{"formula": "ZnSnSb2", "sg": "I-42d", "case": "+3% uniaxial strain along [100], other dimensions held", "xc": "DFT-LDA", "strain-induced change in total energy [meV atom⁻¹]": 6.077, "σ (uniaxial, tension positive) [GPa]": 2.129}
{"formula": "C12H30I4N2", "sg": "C2/m, No. 12", "case": "at a pressure of 1.5 GPa", "xc": "DFT (PBEsol)", "V/N [A^3/atom]": 10.1, "lab value": "C12H30I4N2 (C2/m) at ambient pressure: volume 11.72 Å³/atom (295 K, diffraction)"}
{"formula": "Ga6AlN3Sb4", "sg": "Imm2, No. 44", "xc": "PET-OMAD-S (machine-learned potential)", "V/N [A^3/atom]": 19.8}
{"formula": "Lu2Se3", "sg": "R-3m", "case": "on the lattice of Lu2S3", "xc": "r2SCAN+D3(BJ)", "onset energy of strong light absorption (abs. coeff. 10/μm) [eV]": 2.559, "reflectance R at λ = 589 nm [%]": 28.83, "refractive index at 589 nm": 3.303, "extinction coefficient k at 589 nm": 0.215, "refractive index at 193 nm": 2.273, "extinction coefficient k at 193 nm": 1.641}
{"formula": "Cu3Ga2Sb", "sg": "P4/mmm, No. 123", "xc": "DFT (PBEsol)", "V/N [A^3/atom]": 15.4}
{"formula": "KPrS2", "sg": "R-3m, No. 166", "case": "biaxially strained by -1.6% in the (0001) plane", "xc": "DFT (PBEsol)", "a-axis lattice constant [Å]": 4.057, "c-axis length [Å]": 22.03, "theoretical density [g cm⁻³]": 3.873, "nearest-neighbor distance averaged over all atoms [Å]": 2.891, "smallest first-neighbour distance of sulfur [Å]": 2.796, "largest S–ligand distance in the first coordination shell [Å]": 2.796, "lab value": "unstrained KPrS2 (α-NaFeO2 type, R-3m): a = 4.185, c = 21.75 Å (X-ray diffraction)"}
{"formula": "CuGe", "sg": "P213, No. 198", "xc": "DFT (PBEsol)", "V/N [A^3/atom]": 14.5}
{"formula": "Ti3CoNi2Si3", "sg": "P3m1", "xc": "r2SCAN meta-GGA", "E_f [eV per atom]": -0.32}